First-principles data

According to r2SCAN, elpasolite Cs2NaBiF6 (No. 225) has a volume per atom of 19.2 Å3/atom. When Cs2NaBiF6 (Fm-3m) is measured, the volume is 19.40 Å³/atom (diffraction).
At the r2SCAN level, Ir2MnSn (No. 225) shows a volume per atom of 15.6 Å3/atom.
At the HSE06 level, PbO2 (No. 225) shows a density of 10.86 g cm⁻³. As measured, PbO2 (P42/mnm) has a density of 9.3 g/cm³.
At the r2SCAN+U level, Cu2MgTiO4 (No. 12) (temperature: 300) shows a lattice thermal conductivity along the c axis at 300 K (BTE, r2SCAN+U) of 6.26 W m⁻¹ K⁻¹.
At the r2SCAN level, Ti2B2C (No. 63) shows a minimum over directions of the phonon-limited resistivity ρ at 300 K (r2SCAN, with SOC correction if any) of 9.25 μΩ-cm.
According to Boltzmann equation in r2SCAN+U, CuBe4O4F (P3m1) has a proportion of κ_lat due to intermode phonon tunnelling at 300 K (Boltzmann transport, r²SCAN+U) of 0.32 %, a ratio of maximum to minimum directional lattice thermal conductivity at 300 K from the Boltzmann transport equation with r2SCAN+U of 4.87, a lattice thermal conductivity along the least conductive direction at 300 K (BTE, r2SCAN+U) of 17.07 W m⁻¹ K⁻¹, a mean fractional linewidth ⟨Γ/ω⟩ at T = 300 K from the r2SCAN+U phonon Boltzmann equation of 0.92 %, a r2SCAN+U BTE lattice thermal conductivity κ_lat at 300 K, averaged over x, y and z of 61.16 W m⁻¹ K⁻¹ and an average lattice thermal conductivity at 300 K for a grain size of 20 nm (r2SCAN+U) of 21.9 W m⁻¹ K⁻¹.
According to r2SCAN, Pd4Ag3Zn (No. 123) has a calculated E_gap of 0.00 eV.
According to r2SCAN, Mg2GaSbN4 (No. 121) has a density of 4.80 g cm⁻³, a decomposition energy ΔE_d (compound minus competing phases) of 34 meV/atom and an atomization energy per atom of 4.02 eV/atom.
At the r2SCAN+U level, SrCaVMoO6 (No. 4) shows a compression modulus of 172 GPa.
According to r2SCAN+rVV10, with independent particles, RhCdBi (F-43m) (gap: HSE06, wavelength: 230, period: 93, width: 28, height: 139) has a film refractive index at 230 nm of 2.17 and a film extinction coefficient at 230 nm of 2.04.
According to r2SCAN, Cu6Cr3RhMo4O24 (No. 1) has a maximum local magnetic moment of 2.18 μ_B, a saturation magnetisation μ_0M_s of 0.08 T and an energy of the lowest non-ferromagnetic order relative to the ferromagnetic state of -84 meV per magnetic atom.
At the r2SCAN+rVV10 with independent particles and HSE06's gap level, Na2Cu2SeS (Pmmn) shows a difference in optical absorption threshold between polarizations of 2.60 eV, an ε_∞ (IPA) of 6.19, a theoretical maximum solar cell efficiency for a film 500 nm thick of 32.5 % and a linear absorption coefficient at a wavelength of 589 nm of 5.86 per μm.